Crystal, Symmetry, System, Functional, Remark, Result, experimental value
Mg7CdO8, "P2/m, no. 10", -, GGA-PBE, -, mean electron mass 0.34 m_e, -
Cd3SiO5, P4/nmm, -, GGA-PBEsol, -, calculated smallest direct gap 0.960 eV, -
InGa3Se3S, "P3m1, no. 156", +0.5% strain applied along the [0001] axis, LDA, -, volume 24.0 Å³/atom, -
Pb3Sn2Se2Te3, "I4mm, no. 107", under 2 GPa pressure, GGA-PBE, -, change in volume -4.950 %, -
Sc2TaBiN4, "P-6m2, no. 187", "uniaxial [1-100] strain of +3%, laterally clamped", GGA-PBE, -, mean distance to the nearest neighbour 2.270 Å; shortest distance from Ta to its first shell of neighbours 2.253 Å; longest distance from Ta to its first shell of neighbours 2.311 Å, -
GeSc2Se2Te2, "I-4m2, no. 119", "+2% biaxial strain in (001), no Poisson relaxation", PET-OMat-S (machine-learned potential), -, "energy relative to the unstrained cell 8.602 meV/atom; mean in-plane stress, positive in tension 2.452 GPa", -
VRh2Sn, I4/mmm, -, SCAN, -, density of states within about 0.2 eV of the Fermi level 0.688 states/eV per atom; mean Fermi velocity 3.108 10⁵ m/s; spin polarisation near the Fermi level 59.15 %; largest spin moment on one atom 1.608 μB, -
Cd5S4Se, Cm, "+3% biaxial strain in the (010) plane, other dimensions held", GGA-PBEsol, -, mean electron mass 0.09 m_e, -
Fe3Co2Ni, Cmmm, -, GGA-PBE, -, density of states within about 0.2 eV of the Fermi level 1.006 states/eV per atom; spin polarisation near the Fermi level -70.82 %; largest spin moment on one atom 2.807 μB, -
PdSe, "P4_2/m, no. 84", "+3% biaxial strain in (001), no Poisson relaxation", GGA-PBE, -, mean distance to the nearest neighbour 2.507 Å; shortest distance from Pd to its first shell of neighbours 2.487 Å; longest distance from Pd to its first shell of neighbours 2.553 Å, -
CdHgSeTe, "Pmm2, no. 25", -2% biaxial strain parallel to (001), GGA-PBE, -, longest distance from Te to its first shell of neighbours 2.836 Å; strain normal to the (001) plane 2.691 %, -
Sn2SSe, "R-3m, no. 166", -, PET-MAD-S 1.6 (machine-learned potential), -, volume 26.0 Å³/atom, -
wurtzite LiF, -, -, GGA-PBEsol, -, volume 10.1 Å³/atom, LiF (Fm-3m): volume 8.17 Å³/atom (diffraction)
Ge5Si9, "R3m, no. 160", +1.5% strain applied along the [0001] axis, GFN1-xTB (tight binding), -, mean electron mass 0.34 m_e, -
In3PAs2, "P3m1, no. 156", -, MACE-MPA-0 (machine-learned potential), -, shear modulus (Hill average) 22.88 GPa; Young's modulus (Hill average) 60.64 GPa; elastic constant C11 95.05 GPa; elastic constant C12 42.33 GPa; elastic constant C13 35.80 GPa; elastic constant C33 102.2 GPa, -
CoPtNi2Al4, "I4/mmm, no. 139", -1.5% biaxial strain parallel to (001), GGA-PBEsol, -, density of states within about 0.2 eV of the Fermi level 0.535 states/eV per atom; spin polarisation near the Fermi level -23.33 %; largest spin moment on one atom 0.709 μB, -
β-quartz SiO2, -, -1.5% strain applied along the [1-100] axis, GGA-PBEsol, -, volume 13.8 Å³/atom, unstrained SiO2 (P6222): volume 13.23 Å³/atom (diffraction)
MnFeNi2, "Pmmm, no. 47", "+2% biaxial strain in (100), no Poisson relaxation", RPBE, -, net moment 1.91 μB/atom, -
LaGdV2O6, "P4/mmm, no. 123", -, PBEsol+U, not the ground state; doubtful, density of states within about 0.2 eV of the Fermi level 0.626 states/eV per atom; spin polarisation near the Fermi level 49.20 %, -
Pr2MnRhO6, "P2_1/c, no. 14", -, PBE+U, -, lattice constant a 5.562 Å; lattice constant b 5.874 Å; lattice constant c 9.387 Å; β of the conventional cell 125.1 °, -
ZrGeO4, "I-4m2, no. 119", +4.5% biaxial strain parallel to (110), LDA, -, lattice constant a 3.778 Å; lattice constant c 10.66 Å; density 4.996 g/cm³; mean distance to the nearest neighbour 1.950 Å; shortest distance from Zr to its first shell of neighbours 2.028 Å; longest distance from Zr to its first shell of neighbours 2.208 Å, -
hocartite (Ag2FeSnS4), -, -, GGA-PBEsol, -, volume 21.9 Å³/atom, volume 22.57 Å³/atom (diffraction)
MoSeTe, "P-6m2, no. 187", -, GGA-PBEsol, doubtful: the gap is so narrow that the bands may be inverted, hole mass (harmonic mean over directions) 0.984 m_e, -
Ag4FeF7, "F-43m, no. 216", -, PBE+U, -, lattice constant a 9.671 Å, -
SnSiO4, P21, -, MACE-MPA-0+D3(BJ) (machine-learned potential), -, energy of formation -2.22 eV/atom, -
SnPbSi6, "P-42m, no. 111", lattice fixed to that of SnGeSi6, GGA-PBE, doubtful, shear modulus (Hill average) 38.14 GPa; Young's modulus (Hill average) 100.8 GPa; elastic constant C11 132.0 GPa; elastic constant C12 77.88 GPa; elastic constant C13 72.61 GPa; elastic constant C33 133.9 GPa, -
LuNbO4, "P-4m2, no. 115", under 12 GPa pressure, GGA-PBEsol, doubtful, lattice constant a 3.475 Å; lattice constant c 5.098 Å; mean distance to the nearest neighbour 2.051 Å; mean distance from the Lu site to its 4 nearest neighbours 2.102 Å, -
Hf2TiMoSi4, "Pmmm, no. 47", -, SCAN, doubtful: it includes the strain energy of another functional's geometry, energy of formation -0.35 eV/atom, -
cubic double perovskite Ba2CaOsO6, -, under 3 GPa pressure, LAK, -, net moment 0.00 μB/atom, -
CaMgAsI, "Pmm2, no. 25", +0.5% biaxial strain parallel to (001), MACE-MPA-0 (machine-learned potential), -, volume 36.7 Å³/atom, -
CuAu-ordered InGaSb2, -, +1.6% strain applied along the [100] axis, GGA-PBEsol, without LO-TO splitting, top optical phonon 202 cm-1, -
AuTlTe2, "I-4m2, no. 119", -, PET-MAD-S 1.6 (machine-learned potential), -, lowest optical phonon at the zone centre (negative if imaginary) 29.59 cm⁻¹, -